Calculated properties

At the PET-OMat-S (machine-learned potential) level, ordered Sn0.2Si0.8C (#82) shows a bulk modulus of 186 GPa.
According to MACE-MPA-0 (machine-learned potential), LaGe3 (#221) has a bulk modulus of 73 GPa.
As measured, Pt (Fm-3m) has a bulk modulus of 277 GPa (equation of state from compression to 100 GPa). According to TPSS, fcc platinum has a bulk modulus of 273 GPa.
At the PET-OMat-S (machine-learned potential) level, TaMo2Si6 (#21) shows a bulk modulus of 194 GPa.
According to PET-OMat-S (machine-learned potential), PbSi5 (#156) has a bulk modulus of 66 GPa.
In experiments on AlSb (F-43m), the bulk modulus is 58.2 GPa. According to PBEsol, zincblende aluminum antimonide has a bulk modulus of 54 GPa.
According to MACE-MPA-0 (machine-learned potential), TaTi2Si6 (#21) has a bulk modulus of 195 GPa.
According to PET-OMat-S (machine-learned potential), Nb3W3Co6Cu (#8) has a bulk modulus of 219 GPa.
At the SevenNet-l3i5 (machine-learned potential) level, LaMnZn2 (#123) shows a bulk modulus of 55 GPa.
Experimentally, AlP (F-43m) has a bulk modulus of 95 GPa. At the PET-MAD-S 1.6+D3(BJ) (machine-learned potential) level, aluminum phosphide (AlP) (#166) shows a bulk modulus of 83 GPa.
At the MACE-MPA-0 (machine-learned potential) level, YScAlN3 (#156) shows a bulk modulus of 181 GPa.
According to PBE, Hf3InN4 (#221) has a bulk modulus of 226 GPa.